crystal	symmetry	system	method	remark	vacuum work function [eV]	expt.
hcp Tc	P63/mmc	(10-10) surface, 7.1 Å film	vdW-DF	-	4.1	Tc (P63/mmc): work function 4.58 eV (polycrystal)
HfWO4 (101) surface	P4/mmm	5.7-Å-thick slab	DFT-PBE	-	3.7	-
SrCuNiAs2	I-4m2	(100) surface, 6.2 Å film	DFT-PBE	-	3.8	-
chromium mononitride (11-20) surface	P-6m2	6.6-Å-thick slab	DFT-PBEsol	doubtful	4.6	-
MoNbAs2 (10-10) surface	P-3m1	11.5-Å-thick slab	DFT-PBEsol	-	4.6	-
AuAg (11-20) surface	P-6m2	10.1-Å-thick slab	DFT-PBE	-	4.5	-
α-silver gallium oxide (10-10) surface	-	4.3-Å-thick slab	DFT-r2SCAN	-	5.7	-
TaMoCN	P3m1	(11-20) surface, 7.3 Å film	DFT-r2SCAN	-	3.8	-
copper gallium oxide	-	F atom occupying an O lattice site (FO) (site 3 of 4) in a sheet, F doping level: 6.25%	PBE+D3(BJ)	doubtful	4.9	-
C54 titanium disilicide (100) surface	Fddd	7.1-Å-thick slab	DFT-PBEsol	-	4.0	TiSi2 (Fddd): work function 3.95 eV
ordered MoSeTe0.5S0.5	-	Ta atom occupying a Mo lattice site (TaMo) (next to 2 Mo, 2 S, 3 Se and 1 Te) in a sheet, 1/12 substitution	DFT-PBE	doubtful	5.1	-
Au	I4/mmm	(100) surface, 15.2 Å film	RPBE	-	4.7	Au (Fm-3m): work function 5.22 eV ((100) face)
ScAl2P3 (11-20) surface	P-6m2	7.3-Å-thick slab	DFT-PBEsol	-	4.6	-
TiNiGe2 (100) surface	Pmn2_1	7.7-Å-thick slab	optB88-vdW	-	4.3	-
MnFePtNi	P4mm	(110) surface, 11.4 Å film	rev-vdW-DF2	-	4.9	-
zirconium diphosphide (010) surface	Pnma	3.5-Å-thick slab	DFT-PBEsol	-	4.5	-
Sr2N	R-3m	(11-20) surface, 9.6 Å film	DFT-PBEsol	-	2.3	-
B2 RuAl	Pm-3m	(110) surface, 10.5 Å film	DFT-PBEsol	-	4.8	-
nickel	-	film, in (111) orientation,, ~12 Å thick, outermost Ni replaced by Fe	DFT-PBE	-	5.0	-
PdZnAl4 (11-20) surface	R-3m	8.3-Å-thick slab	DFT-PBEsol	-	4.5	-
TaNb2N3	-	film, in (10-10) orientation,, t_film ≈ 7 Å, surface ∥ parent {11-20}_hex, P replacing the outermost N	HSEsol	doubtful: this k-mesh is coarse for a metal	4.2	-
ordered Zr0.5Ti0.5Se2	-	Sb atom occupying a Se lattice site (SbSe) (next to 2 Ti and 1 Zr) in a sheet, 1/24 substitution	DFT-r2SCAN	-	5.7	-
TlGaGe2Te2	R3m	2D form, 2 ML	PBE+D3(BJ)	doubtful	5.0	-
HfVTe4	P2/m	2D form, 1L	rev-vdW-DF2	-	5.1	-
Au9HgSn2 (100) surface	C2	13.2-Å-thick slab	RPBE+D3	-	4.4	-
HfC	-	(001) film, about 14 Å thick	DFT (LDA)	-	4.4	-
4H hexagonal elemental silver (10-10) surface	-	5.1-Å-thick slab	DFT-PBEsol	-	4.7	Ag (Fm-3m): work function 4.74 eV
FeB-type lanthanum monosilicide (010) surface	-	5.9-Å-thick slab	DFT-r2SCAN	-	3.0	-
copper	-	film, in (111) orientation,, ~8 Å thick, outermost Cu replaced by Au	DFT-PBE	-	4.9	-
L12 scandium trialuminide (111) surface	Pm-3m	7.1-Å-thick slab	DFT-r2SCAN	-	4.3	-
NbWCN	P3m1	(11-20) surface, 4.4 Å film	DFT-PBEsol	-	4.2	-
VNiSi (110) surface	F-43m	5.8-Å-thick slab	DFT-PBE	-	4.6	-